First-principles data

* HgZnTe2 (I-42d): SevenNet-0 (machine-learned potential) V/N 32.9 Å³/atom
* ZnIn2Se3S (Cm): PET-OMat-S (machine-learned potential) V/N 27.5 Å³/atom
* Ba3La2Y2O9 (R3): r²SCAN V/N 18.4 Å³/atom
* Co2Cu3Al2 (R3m): GGA-PBEsol V/N 12.0 Å³/atom
* Hf2NbGa (P4/mmm): GGA-PBEsol V/N 18.6 Å³/atom
* Cd4S3Se (Cm): PET-MAD-S 1.6 (machine-learned potential) V/N 26.2 Å³/atom
* LaAt3 (Cmcm): rVV10 V/N 42.8 Å³/atom
* BaZnS2 (P4_2/m): HSE V/N 32.0 Å³/atom
* MgBeCdSe3 (Cc): r²SCAN V/N 23.5 Å³/atom
* chalcopyrite CdGeP2 (I-42d): GGA-PBEsol V/N 22.2 Å³/atom; vs measured: volume = 22.15 Å³/atom (diffraction)
* gray tin (tin): vdW-DF-cx V/N 35.3 Å³/atom; vs measured: volume = 34.19 Å³/atom (diffraction)
* As2Te2S (C2/m): r2SCAN+D3(BJ) V/N 26.1 Å³/atom
* Ga3Al3SbP2As3 (Cm): GFN1-xTB (tight binding) V/N 23.0 Å³/atom
* SrAuAl6 (P4/mmm): HSE V/N 20.4 Å³/atom
* KCuH2 (I-42d): DFT-LDA V/N 12.1 Å³/atom
* Na2PtTe2 (Cmc2_1): HSE V/N 27.7 Å³/atom
* BaSr2Lu2O5Te (I4mm): HSE V/N 19.5 Å³/atom
* Sr2SbSnP (P2_1/m): GGA-PBEsol V/N 32.4 Å³/atom
* MnNiGe (Pnma): PET-OMat-S (machine-learned potential) V/N 13.0 Å³/atom
* VB (Pnma): SCAN+rVV10 (remark: doubtful: the cell isn't fully relaxed) V/N 9.0 Å³/atom; vs measured: VB (Cmcm): volume = 9.16 Å³/atom (295 K, diffraction)
* ramsdellite titanium dioxide: HSE V/N 11.4 Å³/atom; vs measured: volume = 11.43 Å³/atom (diffraction)
* fcc actinium: r²SCAN V/N 46.1 Å³/atom
* In2BiSe2S2 (Imma): GGA-PBEsol V/N 27.1 Å³/atom
* Co3In2O8 (C2/m): PET-OMat-S (machine-learned potential) V/N 10.7 Å³/atom
* YLu2Sc3Pd6 (Immm): HSE V/N 19.4 Å³/atom
* SnSiO4 (Pc): GGA-PBEsol V/N 17.6 Å³/atom
* NaCaNi4In4 (P-1): PET-OMat-S (machine-learned potential) V/N 20.4 Å³/atom
* Ca2Pd2In3 (C2/m): r2SCAN+D3(BJ)-ATM V/N 22.6 Å³/atom
* Y2Rh2Zn (C2/c): r²SCAN V/N 19.9 Å³/atom
* FeCo3Ni4 (R3m): MEAM (force field) V/N 11.1 Å³/atom
* NaCu3ZrTeSeS2 (Cm): DFT-LDA V/N 20.9 Å³/atom
* Mg2ZrTiO6 (R3): GGA-PBEsol V/N 10.8 Å³/atom